First-principles data

MoSTe (R3m), biaxial ε_∥ = -0.8%, (0001) plane
functional: optB88-vdW
remark: without LO-TO splitting
highest Γ-point phonon frequency: 398 1/cm

palladium sulfide (P4₂/mmc), keeping the PtS lattice
functional: GGA-PBE
average distance from each atom to its closest neighbor: 2.334 Å
average distance from the Pd site to its 4 nearest neighbors: 2.334 Å

magnesium germanium nitride (P3m1)
functional: GW (G₀W₀@PBE)
calculated band gap: 1.3 eV
experiment: MgGeN2 (Pna21): band gap 4.28 eV (film, optical transmittance)

CrSb₃Fe₂O₉ (C2/m)
functional: r²SCAN
magnetic moment: 0.0 Bohr magnetons per atom

MgCdSSe (P3m1)
functional: GGA-PBE
ρ_calc: 3.903 g/cc
average distance from each atom to its closest neighbor: 2.553 Å
unit-cell edge length a: 4.210 Å
lattice constant c: 6.868 Å
average distance from the Mg site to its 4 nearest neighbors: 2.540 Å

A15 V3Ge (Pm-3n), +2% uniaxial strain along [111]
functional: r²SCAN
near-Fermi-level density of states (DOS, window half-width ≈ 0.2 eV): 1.363 states/eV per atom
E_strain: 2.216 meV/atom
σ (uniaxial, tension positive): 3.119 GPa

Ni₆FeMn (Cmmm)
functional: MEAM (force field)
mean atomic volume: 11 Å^3/atom

NbHfTe₄ (P2/m)
functional: rev-vdW-DF2
ΔH_f: -0.6 eV atom⁻¹

Ti₂LaKO₆ (Amm2), under +2.25% shear between [100] and [001]
functional: GGA-PBE
remark: doubtful
directionally averaged hole effective mass (harmonic mean): 1.293 m_e

yttria (P3̄m1), keeping the La₂O₃ lattice
functional: GGA-PBE
lowest zone-centre optic mode frequency (negative when imaginary): -92.38 1/cm
mean high-frequency relative permittivity: 4.459
long-wavelength refractive index n_∞ averaged over polarisation directions: 2.112
double refraction (n_e − n_o): -0.013
experiment: unstrained Y2O3 (Ia-3): electronic permittivity 3.64, refractive index 1.9 (infrared)

SnSi₉ (I4̄m2), uniaxially strained by +0.5% along [001]
functional: GGA-PBEsol
unit-cell edge length a: 3.912 Å
lattice constant c: 27.89 Å
ρ_calc: 2.890 g/cc
average distance from each atom to its closest neighbor: 2.385 Å
minimum first-shell distance around Si: 2.362 Å
maximum distance from Si to its first-shell neighbors: 2.538 Å

In₃PAs₂ (Imm2)
functional: r²SCAN
energy relative to the C2 ordering with 50% unlike pairs: 0.059 meV/atom

Hg2AsI (P3m1)
functional: PET-MAD-S 1.6 (machine-learned potential)
ΔH_f: -0.2 eV atom⁻¹

TiSi₅C₆ (P31m)
functional: PET-OMat-S (machine-learned potential)
ΔH_f: -0.2 eV atom⁻¹

orthorhombic sodium hydroxide
functional: PBEsol+D3(BJ)
average electron effective mass: 0.47 m_e

AlGa₅N₆ (P3m1)
functional: PBE+D3
average electron effective mass: 0.20 m_e

Co₃ScB₂ (P6/mmm), biaxial ε_∥ = +1.5%, (112̄0) plane
functional: revPBE
near-Fermi-level density of states (DOS, window half-width ≈ 0.2 eV): 0.600 states/eV per atom

InCdGe (F4̄3m)
functional: GGA-PBEsol
mean atomic volume: 24 Å^3/atom

Hf₂GeSiO₈ (I4̄), at p = 6 GPa
functional: GGA-PBEsol
unit-cell edge length a: 4.748 Å
lattice constant c: 10.30 Å
ρ_calc: 8.378 g/cc
average distance from each atom to its closest neighbor: 1.777 Å
minimum first-shell distance around Hf: 2.079 Å
maximum distance from Hf to its first-shell neighbors: 2.249 Å

silica (I4₁/amd)
functional: GGA-PBE
ΔE (vs. P41212 phase): 181.8 meV/atom

GeSnO₄ (Cmmm)
functional: AM05
calculated band gap: 0.9 eV

Ta2Mo4Co7 (R3m)
functional: PW91
near-Fermi-level density of states (DOS, window half-width ≈ 0.4 eV): 1.182 states/eV per atom
spin polarization near the Fermi level: -3.49 %
max. atomic spin moment m_s: 0.759 μB

Ge₃Si₇ (Cm), biaxial ε_∥ = -2%, (100) plane
functional: GGA-PBE
unit-cell edge length a: 13.03 Å
b lattice parameter: 3.850 Å
lattice constant c: 9.430 Å
ρ_calc: 3.310 g/cc
average distance from each atom to its closest neighbor: 2.361 Å
minimum first-shell distance around Ge: 2.385 Å

NaFeAlF6 (Imma)
functional: PBE+U
max. atomic spin moment m_s: 3.790 μB

rutile NiF2 (P42/mnm), +3% biaxial strain in the (001) plane
functional: GGA-PBE
remark: doubtful
calculated band gap: 0.0 eV
experiment: unstrained NiF2 (P42/mnm): band gap 9.0 eV

AlCo₂Ti (P4/mmm)
functional: GGA-PBE
magnetic moment: 0.2 Bohr magnetons per atom
experiment: AlCo2Ti (L2_1, Fm-3m): saturation moment per atom 0.175 μB

ZnBe₃O₃Se (Pm), uniaxially strained by -0.75% along [100]
functional: HSE06@PBE
calculated band gap: 1.4 eV

CuFeSe2 (P3m1), +1.5% biaxial strain in the (0001) plane
functional: MS2
magnetic moment: 1.0 Bohr magnetons per atom

TiZrSi₂ (Pmc2₁), uniaxially strained by +1% along [100]
functional: LDA
near-Fermi-level density of states (DOS, window half-width ≈ 0.2 eV): 0.290 states/eV per atom
E_strain: 0.929 meV/atom
σ (uniaxial, tension positive): 2.086 GPa

PtNiSi2 (P21), +1% biaxial strain in the (001) plane
functional: GGA-PBE
near-Fermi-level density of states (DOS, window half-width ≈ 0.4 eV): 0.302 states/eV per atom
average in-plane stress (σ_xx + σ_yy)/2 (tensile > 0): 1.663 GPa

ZrSnP2Cl2, sheet, on the lattice of ZrTiP2Cl2
functional: r²SCAN
remark: doubtful
WF: 4.6 eV

Si₈GeCSn₆ (Cm)
functional: r²SCAN
near-Fermi-level density of states (DOS, window half-width ≈ 0.4 eV): 0.179 states/eV per atom